How well do first-principles methods describe monazite SmPO4?

Lattice thermal conductivity at 300 K
- calculated, r²SCAN: 3.5 W/(m K)
- lab: 3.9 W/(m K) (thermal conductivity, polycrystal, 323 K)
- lab: 2.87 W/(m K) (thermal conductivity, polycrystal, 298 K, from thermal diffusivity)

Bulk modulus
- calculated, r²SCAN: 132 GPa
- lab: 127 GPa (polycrystal)

Shear modulus
- calculated, r²SCAN: 65 GPa
- lab: 62 GPa (polycrystal)